ordered Si₀.₅Ge₀.₅ (R3m), As at the Ge position (site 3 of 5), site fraction 1/20 | PET-MAD-S 1.6 (machine-learned potential) | substitution energy E_sub: 0.3 eV
ZnTe (F-43m) | SCAN (remark: doubtful: it includes the strain energy of another functional's geometry) | E_form: -0.5 eV atom⁻¹; vs measured: formation enthalpy -120 kJ/mol, or -0.624 eV/atom (zincblende (B3), 298 K)
β-InSe (P63/mmc), sheet, 2 layers | r²SCAN+rVV10 | calculated smallest valence-to-conduction band gap at the same k-point: 1.551 eV; vs measured: InSe (P63/mmc): band gap 1.34 eV (as the energy of the lowest free exciton, at 17 K, by optical absorption, on a single crystal)
PtPdGeSi (Pmn2₁), (1 0 0)-oriented surface, 7.1 Å thick | GGA-PBEsol | surface energy per unit area: 1.5 J m⁻²
SnSSe (I4₁md), neutral S monovacancy, 24-atom supercell | r²SCAN+D3(BJ) | calculated widest gap in the density of states around EF: 0.353 eV | calculated highest occupied to lowest unoccupied eigenvalue gap: 0.353 eV; vs measured: SnSSe (alloy, P-3m1): band gap 1.59 eV (nanostructure, diffuse reflectance)
MnCo₃ (P4/mmm), (1 1 0)-oriented surface, 3.9 Å thick | GGA-PBEsol | average DOS within approximately ±0.2 eV of the Fermi level: 0.853 states/eV per atom | spin polarization near the Fermi level: -37.63 % | max. atomic spin moment ms: 3.328 μB
ordered WS₁.₅Se₀.₅ (P3m1), neutral S monovacancy (site 1 of 3), 24-atom supercell | PBE+D3(BJ) | calculated widest gap in the density of states around EF: 0.578 eV | calculated highest occupied to lowest unoccupied eigenvalue gap: 0.578 eV
CoCu (P-6m2) | PW91 | magnetic moment per atom: 0.8 μ_B/atom
ordered Hg₀.₆Cd₀.₄Se₀.₂Te₀.₈ (Cm) | GGA-PBEsol | V/N: 34 A^3/atom
GaAl₃As₃Bi (R3m), Sn at the Ga position, site fraction 1/4 | r²SCAN | calculated highest occupied to lowest unoccupied eigenvalue gap: 0.000 eV
Be3ZnSTeSe2 (Cm) | RPBE | E_form: -0.5 eV atom⁻¹
CuAu-type In₀.₅Ga₀.₅P | GGA-PBE | calculated bandgap: 0.8 eV; vs measured: In0.5Ga0.5P (phase not stated): band gap 1.8 eV